At the DFT-LDA level, a neutral In vacancy defect (v_In) (site 1 of 6) in rhombohedral In6AlP5Sb2 (R3m, rhombohedral) (calculated in a cell of 42 atoms) (remark: doubtful: the moment doesn't fit the electron count, so bands are partly filled on this k-mesh) shows a net magnetic moment of the simulation cell (spin only) of 0.514 Bohr magnetons and a maximum site-projected spin moment of 0.098 Bohr magnetons.
According to evGW@r²SCAN, chalcopyrite copper aluminum selenide has a calculated maximum gap around the Fermi energy of 2.147 eV and a calculated highest occupied to lowest unoccupied eigenvalue gap of 2.147 eV. In experiments on it, the band gap is 2.61 eV (diffuse reflectance).
According to GGA-PBEsol, a P dopant on a C site (P_C) in tetragonal yttrium ruthenium zinc carbide YRu2Zn2C (P4/mmm, tetragonal) (on 1 of 4 sublattice sites) has a ΔE_sub of -1.0 eV.
At the TM level, orthorhombic La2YLuO4Te2 (Amm2, orthorhombic) (remark: doubtful: the cell isn't fully relaxed) shows a calculated bandgap energy of 1.6 eV.
At the optB88-vdW level, Fe2Ni5 (R-3m) shows a density of states within about 0.4 eV of the Fermi energy of 1.308 states/eV per atom, a near-E_F spin polarization of -40.76 % and a maximum site-projected spin moment of 2.330 Bohr magnetons.
At the r²SCAN level, a neutral Bi vacancy defect (v_Bi) (9-fold site) in tetragonal barium bismuth oxide Ba7Bi3O2 (I4/mmm, tetragonal) (calculated in a cell of 24 atoms) shows a density of states within about 0.4 eV of the Fermi energy of 0.586 states/eV per atom.
According to HISS, V2AlC MAX phase (P63/mmc) has a density of states within about 0.4 eV of the Fermi energy of 0.393 states/eV per atom.
At the HSE level, the (100) surface of orthorhombic Y2Se2Te (Immm, orthorhombic) (8.4 Å slab) shows a calculated bandgap energy of 1.9 eV.
According to MACE-MPA-0 (machine-learned potential), the (110) surface of tetragonal zirconium molybdenum oxide ZrMoO4 (I41/amd, tetragonal) (5.3 Å slab) has a surface energy per unit area of 1.3 J/m2.
At the GGA-PBEsol level, a neutral Sc vacancy defect (v_Sc) in tetragonal Y-Sc-Au compound Y2ScAu2 (P4/mbm, tetragonal) (calculated in a cell of 30 atoms) shows a density of states within about 0.4 eV of the Fermi energy of 1.101 states/eV per atom.
According to r²SCAN, the (110) surface of tetragonal Hf-Ta-Fe compound Hf5TaFe4 (P4/mmm, tetragonal) (8.8 Å slab) has a work function φ of 4.3 eV.
At the HSE level, a Sn dopant on a Si site (Sn_Si) (4-fold site) in rhombohedral CoPdGe2Si2 (R3m, rhombohedral) (on 1 of 8 sublattice sites) shows a ΔE_sub of 0.4 eV.